Simulation summary

| Compound | Space group | System | Theory | Remark | Result | expt. |
|---|---|---|---|---|---|---|
| Ag₂CdTiS₂Te₂ | Fmm2, no. 42 | - | r²SCAN+rVV10 | - | calculated band gap 0.2 eV | - |
| Ag₅Sn | C2, no. 5 | - | HSE06 hybrid DFT | - | lowest optical phonon frequency at Γ (imaginary shown as negative) 59.43 cm-1 | - |
| Al₂B₃N₅ | I4̄m2, no. 119 | at 4 gigapascals | DFT-LDA | - | calculated band gap 2.4 eV | - |
| HfTiO₄ | I4₁md, no. 109 | under uniaxial strain of +3.6% in the [001] direction | DFT (PBEsol) | - | lowest optical phonon frequency at Γ (imaginary shown as negative) -60.11 cm-1 | - |
| Mg₃ZnO₄ | Pmm2, no. 25 | -1.5% biaxial strain parallel to (001) | WC | - | calculated band gap 1.9 eV | - |
| YCuS₂ | P3m1, no. 156 | - | DFT-LDA | - | calculated band gap 1.1 eV | - |
| Mo₂Al₃ | P4/m, no. 83 | - | DFT (PBEsol) | - | room-temperature resistivity 31 μΩ-cm | - |
| Mn2CoSi | F-43m | on the lattice of Mn2RuSi | r2SCAN meta-GGA | doubtful: a control may not isolate what it is meant to, or may not be quite as described | mean nearest-neighbour distance 2.511 Å; avg. NN distance at the Co site (8 neighbors) 2.511 Å | - |
| Ta₃Ir₅ | Amm2, no. 38 | - | MACE-MPA-0 (machine-learned potential) | - | lowest optical phonon frequency at Γ (imaginary shown as negative) 66.80 cm-1 | - |
| IrRh₇ | Fm3̄m, no. 225 | - | HSE06 hybrid DFT | - | DOS near EF (about ±0.2 eV) 0.887 states/eV per atom; Hill shear modulus 186.4 GPa; Young's modulus (Voigt–Reuss–Hill average) 465.3 GPa; C11 505.1 GPa; C12 208.8 GPa; C44 217.4 GPa | - |
| MgCd4S2Se3 | Imm2 | -3% biaxial strain in the (001) plane | r2SCAN meta-GGA | - | static dielectric constant κ 9 | - |
| Ti₄Al₃ | P6/mmm, no. 191 | - | PET-MAD-S 1.6 (machine-learned potential) | - | compression modulus 108 GPa | - |
| GdSnN | P4/nmm, no. 129 | - | HSEsol | without LO-TO splitting | top zone-centre optical mode 539 cm-1 | - |
| In₄S₃SeTe₂ | R3m, no. 160 | - | HISS | - | calculated band gap 0.0 eV | - |
| BaMgW₂O₈ | I4̄m2, no. 119 | - | r2SCAN meta-GGA | - | lowest optical phonon frequency at Γ (imaginary shown as negative) -170.1 cm-1 | - |
| Hf₂SSe₃ | P1̄, no. 2 | - | r²SCAN+rVV10 | doubtful | me* 0.43 m_e | - |
| CsBaAs | P4/nmm | - | r2SCAN meta-GGA | doubtful | mh* (harmonic average over directions) 1.285 m_e | - |
| NbNiSn | F-43m | at 3 GPa | r2SCAN meta-GGA | - | average volume per atom 17 Å³/atom | - |
| Ag₂Ga₂S₃Te | C2, no. 5 | +1.5% (010) biaxial strain, out-of-plane dimension fixed | OFR2 | - | strain energy per atom 3.212 meV per atom; average of the two in-plane principal stresses (tension taken as positive) 1.814 GPa | - |
| 2-MnP4 | P-1 | -1% biaxial strain in the (010) plane | r2SCAN meta-GGA | without LO-TO splitting | top zone-centre optical mode 555 cm-1 | - |
| CdMnCr₄Se₈ | F4̄3m, no. 216 | lattice fixed to that of MgMnCr₄Se₈ | DFT (PBEsol) | - | lowest optical phonon frequency at Γ (imaginary shown as negative) 80.40 cm-1 | - |
| h-BN | P63/mmc | -0.75% uniaxial strain along [1-100] | RS-DDH | - | calculated minimum direct band gap 6.835 eV | BN (hexagonal (layered), P63/mmc): smallest direct gap = 6.42 eV (film, 300 K, photocurrent excitation spectroscopy) |
| La2Pd2ZnHgGa4 | C222 | - | DFT (PBEsol) | - | formation enthalpy -0.6 eV atom⁻¹ | - |
| CdIn₄P₄Se | R3m, no. 160 | shear strain of +3.6% between the [11̄00] and [112̄0] directions | vdW-DF | - | strain energy per atom 3.175 meV per atom; τ 0.994 GPa | - |